Computed values

PBE+D3(BJ) gives KZn2Al2 in I4/mmm, tetragonal a volume of 21 Å³ per atom. PBEsol gives a sheet of TiTaS2Te2 a work function of 4.7 eV. SCAN gives Ga2AlN3 in Cm, monoclinic a theoretical band gap of 2.8 eV. Experiment gives Ga2AlN3 (alloy, P63mc) a band gap of 4.09 eV (film, photoluminescence peak). PBE gives CdGeNP in P3m1 a density of 5.106 g/cm³, a mean distance to the nearest neighbour of 2.080 Å, a lattice constant a of 3.711 Å, a lattice constant c of 6.273 Å and a mean distance from the P site to its 4 nearest neighbours of 2.459 Å. PBE gives wurtzite GaN in P63mc, hexagonal ((11-20) in-plane biaxial strain of +2.4%) a lowest optical phonon at the zone centre (negative if imaginary) of 136.4 cm⁻¹. PBE predicts that CuGaTi2O6 in R3, rhombohedral (+1.6% [1-100] uniaxial strain) (remark: doubtful) has a mean electron mass of 3.07 electron masses. PBE predicts that stannite-type Cu2ZnSnS4 (+1% [001] uniaxial strain) has a lattice constant a of 5.444 Å, a lattice constant c of 11.07 Å, a density of 4.449 g/cm³, a mean distance to the nearest neighbour of 2.345 Å, a shortest distance from Zn to its first shell of neighbours of 2.377 Å and a longest distance from Zn to its first shell of neighbours of 2.377 Å. In experiments on unstrained Cu2ZnSnS4 (kesterite, I-42m), a = 5.427, c = 10.848 Å (powder, X-ray diffraction) and the density is 4.54 g/cm³ (powder, measured density, not X-ray, direct density measurement). PBE gives ScBO3 in Pmmn, orthorhombic (remark: without LO-TO splitting) a top optical phonon of 1416 cm⁻¹. PBE gives TiCoNiSi3 in R3m, rhombohedral ((0001) in-plane biaxial strain of -2%) a density of states within about 0.2 eV of the Fermi level of 0.424 states/eV per atom, an energy relative to the unstrained cell of 9.117 meV/atom and a mean in-plane stress, positive in tension of -5.344 GPa. B3LYP predicts that ordered Hf0.25Zr0.25Ti0.5O2 in C222, orthorhombic ((001) in-plane biaxial strain of -1.5%) has a theoretical band gap of 4.0 eV. LDA (VWN) gives Sc2InAlN4 in R-3m a theoretical band gap of 1.3 eV. r²SCAN predicts that Mg3CoCr8O16 in Cm, monoclinic has a net moment of 0.1 μB per atom. LDA gives a free-standing 2D crystal of SnO (in-plane strain: +2%, biaxial) a theoretical band gap of 2.7 eV. PBEsol gives alpha-Ti ((0001) in-plane biaxial strain of +0.8%) (remark: without LO-TO splitting) a top optical phonon of 202 cm⁻¹. HSE06@PBE predicts that ordered In0.5Ga0.5P0.5As0.5 in Cm, monoclinic ((001) in-plane biaxial strain of +3%) (remark: doubtful: the step to a band edge, which was taken from another method's bands, may not hold here) has a theoretical band gap of 0.0 eV. LAK predicts that YNb in Cm, monoclinic has a density of states within about 0.2 eV of the Fermi level of 0.965 states/eV per atom. PBE+D3(BJ) gives CuInO2 in P4mm, tetragonal (at p = 12 GPa) a volume of 11 Å³ per atom. Experiment gives CuInO2 (R-3m) at ambient pressure a volume of 13.60 Å³/atom (diffraction). PBEsol gives ZrMo2Cr in P2/m a density of states within about 0.2 eV of the Fermi level of 0.804 states/eV per atom and a mean Fermi velocity of 4.700 10⁵ m/s. PBEsol gives MnZnTe2 in P-4m2, tetragonal a largest spin moment on one atom of 4.006 μB. HSE06 predicts that Pb2Hg3SeTe4 in Imm2, orthorhombic (shear strain of +1.2% between the [001] and [100] directions) has a theoretical band gap of 0.9 eV. PBEsol gives MgGeN2 in P3m1, trigonal (at p = 4 GPa) a lattice constant a of 3.180 Å, a lattice constant c of 5.321 Å, a density of 4.452 g/cm³, a mean distance to the nearest neighbour of 1.863 Å, a longest distance from N to its first shell of neighbours of 2.117 Å and a change in volume of -2.664 %. In experiments on MgGeN2 (Pna21) at ambient pressure, the density is 4.41 g/cm³ (X-ray density, X-ray powder diffraction). PW91 gives VTi2GeSi5 in I4mm an energy of formation of -0.3 eV per atom. PBE gives Cs3YbF6 in Fm-3m, cubic (remark: doubtful) a density of states within about 0.2 eV of the Fermi level of 1.262 states/eV per atom. GLLB-SC gives CsInTi2O6 in I-42m, tetragonal (at p = 4 GPa) a mean electron mass of 0.51 electron masses. PET-OMat-S (machine-learned potential) gives Ta4NbC5 in I4/mmm a volume of 11 Å³ per atom. MS2 gives MgY2S4 in P-6m2, hexagonal a theoretical band gap of 2.1 eV. In the lab, MgY2S4 (phase not stated) shows a band gap of 2.38 eV (monoclinic). PBEsol gives NbCrSi in P-62m (+1.6% uniaxial strain along [11-20]) a volume of 14 Å³ per atom. SCAN gives HfGeSi2O8 in P2/m, monoclinic (remark: doubtful: it includes the strain energy of another functional's geometry) an energy of formation of -2.8 eV per atom. r²SCAN predicts that CuNiCrF6 in P321, trigonal has a net moment of 0.6 μB per atom. PBE predicts that PtNiAl2 in Pmn21, orthorhombic (-1.5% [010] uniaxial strain) has a density of states within about 0.2 eV of the Fermi level of 0.346 states/eV per atom, an energy relative to the unstrained cell of 1.313 meV/atom and a uniaxial stress, positive in tension of -1.919 GPa. PBEsol gives W2Al2BC in Amm2, orthorhombic a density of states within about 0.2 eV of the Fermi level of 0.332 states/eV per atom. PBE+U gives Fe3AsO7 in R3m, rhombohedral (ferromagnetic configuration) a theoretical band gap of 1.8 eV.